DFT results

monoclinic Cu₂O₁₁Ta₄ (C2/c), (1 0 1̄) facet; r2SCAN+U; surface energy: 1.04 J/m2
tetragonal ordered Mg₀.₅Hg₀.₅SnP₂ (I4̄2m); r2SCAN+rVV10; formation energy: -0.19 eV/atom
rhombohedral Ba₄O₁₆P₄Zr (R3̄m); r2SCAN meta-GGA; volume: 14.7 Å³/atom
tetragonal ordered Ge₀.₇₅Si₀.₂₅S₂ (P4̄m2); ensemble Monte Carlo (on r2SCAN's valleys corrected by HSE06); fall of the electrons' velocity between the field of its maximum and twice that field: 13 %; maximum drift velocity of electrons: 1.26 10⁷ cm/s; field at which electrons reach 90% of their maximum velocity: 70 kV/cm; electron mobility along the field by Monte Carlo: 270 cm²/(V s); mean energy of electrons at 100 kV/cm: 0.140 eV; mean velocity of electrons over their first 50 nm at 100 kV/cm: 1.28 10⁷ cm/s
anatase-type ZrO2 (I41/amd), (213) surface; r2SCAN meta-GGA; surface energy: 1.22 J/m2; vs expt.: ZrO2 (monoclinic, P21/c): mean surface energy = 3.4 J/m² (surface enthalpy, anhydrous surface, averaged over facets, calorimetry on nanoparticles)
Sc4AsSe3 (I4/mmm); r2SCAN meta-GGA; resistivity at 300 K of a square wire 8 nm wide in r2SCAN, with any correction for spin-orbit coupling: 30.4 μΩ cm; Drude lifetime of the electrons at 300 K in r2SCAN, with any correction for spin-orbit coupling: 8.2 fs; phonon-limited resistivity at 77 K by Ziman's formula in r2SCAN, with any correction for spin-orbit coupling: 4.07 μΩ cm; plasma energy in r2SCAN, with any correction for spin-orbit coupling: 4.63 eV; rise of the phonon-limited resistivity with temperature at 300 K in r2SCAN, with any correction for spin-orbit coupling: 0.364 % per K; ratio of the highest to the lowest resistivity by direction: 2.51
monoclinic AuS (P2₁/c), temperature: 600, bands: hse06, carriers: holes, doping: 19; phonons at Γ and the response to a field (r2SCAN+rVV10); static permittivity, as AMSET was given it: 12.4; polar phonon's effective energy: 15 meV
tetragonal Mg₂O₁₂Pb₂TlV₃ (I4₁/acd); r2SCAN+U; volume: 13.5 Å³/atom
orthorhombic GeNiTe (Pca2₁); r2SCAN meta-GGA; shear modulus: 57 GPa; Young's modulus: 142 GPa
rhombohedral N₈ScSi₂Ti₄ (R3̄m); r2SCAN, from the optical spectrum; plasma energy of the free electrons: 3.36 eV
HgZnTe2 (I-42d), temperature: 300; r2SCAN+rVV10; lattice thermal conductivity along c at 300 K by the Boltzmann equation in r2SCAN: 1.13 W/(m K)
O3-NaRhO2 (R-3m); HSE06 hybrid DFT; computed least direct gap: 3.34 eV; vs expt.: band gap = 1.8 eV (298 K, UV-vis diffuse reflectance)